First-principles data

With DFT (r2SCAN), we obtain for Au3 Sb4 Y3 (I-43d, #220) (-2.4% biaxial strain in the (001) plane) a V/N of 23.6 Å³/atom. When unstrained Au3 Sb4 Y3 (I-43d) is measured, the volume is 23.66 Å³/atom (diffraction).

With r2SCAN+rVV10, we obtain for N2 Sn1 Ti1 (R-3m, #166) (at 7.5 GPa) a density of electronic states g(E) within roughly 0.2 eV on either side of the Fermi level of 0.160 states/eV per atom and an average Fermi velocity of 2.807 10⁵ m/s.

With DFT-LDA, we obtain for Ba1 O6 Pb1 Sr1 Zr1 (Pmmm, #47) an effective mass of electrons of 0.31 m_0.

With PBE+U, we obtain for Ni1 O4 Tl2 (Pnma, #62) a net magnetization of 0.00 μB per atom.

Calculations on La1 Rb1 Si4 (Pmmm, #47) with DFT (PBEsol) yield a V/N of 26.0 Å³/atom.

Calculations on Ba1 O6 Pb2 Sn1 (P4/mmm, #123) with DFT (PBEsol) (remark: doubtful) yield a density of electronic states g(E) within roughly 0.2 eV on either side of the Fermi level of 0.119 states/eV per atom.

With DFT (r2SCAN), we obtain for AlGa2Sb3 (Imm2) (at 8 GPa) a V/N of 26.0 Å³/atom.

Calculations on I1 Mg1 N3 Zr2 (P4/mmm, #123) with DFT (PBEsol) yield a bulk elastic modulus of 113 GPa.

Calculations on ordered Sn0.5Si0.5C (P-4m2, #115) (+1% biaxial strain in the (100) plane) with DFT-LDA yield a strain energy per atom of 3.269 meV/atom and an average in-plane normal stress (+ tensile, − compressive) of 4.219 GPa.

With DFT (PBE), we obtain for In1 Lu3 S4 (Pm-3m, #221) a density of electronic states g(E) within roughly 0.2 eV on either side of the Fermi level of 0.332 states/eV per atom, a Voigt–Reuss–Hill shear modulus of 31.78 GPa, a modulus of elasticity (Hill average) of 84.36 GPa, an elastic constant C11 of 194.8 GPa, an elastic constant C12 of 24.66 GPa and an elastic constant C44 of 14.05 GPa.

With HSE06@PBE, we obtain for Cd1 Mg1 S4 Zn2 (P3m1, #156) (+1% biaxial strain in the (0001) plane) a calculated band gap Eg of 2.90 eV.

Calculations on 2H-copper gallium oxide with DFT-LDA (remark: doubtful) yield a bulk elastic modulus of 185 GPa. When CuGaO2 (delafossite, R-3m) is measured, the bulk modulus is 202 GPa (powder).

Calculations on orthorhombic nickel germanide (-3.6% biaxial strain in the (001) plane) with DFT (PBEsol) yield a calculated band gap Eg of 0.00 eV.

Calculations on SiO2 (P6222) (+3% biaxial strain in the (11-20) plane, other dimensions held) with DFT-LDA yield a strain energy per atom of 23.34 meV/atom and an average in-plane normal stress (+ tensile, − compressive) of 8.968 GPa.

With DFT (PBEsol), we obtain for O6 S1 W1 (I4/mmm, #139) (at 7.5 GPa) (remark: doubtful) a directionally averaged hole effective mass (harmonic mean) of 1.395 m_0.

Calculations on Ag3 Al1 Cu3 Sn1 (Pm, #6) (+1.2% biaxial strain in the (001) plane) with PBE+D3(BJ) yield a density of electronic states g(E) within roughly 0.2 eV on either side of the Fermi level of 0.277 states/eV per atom.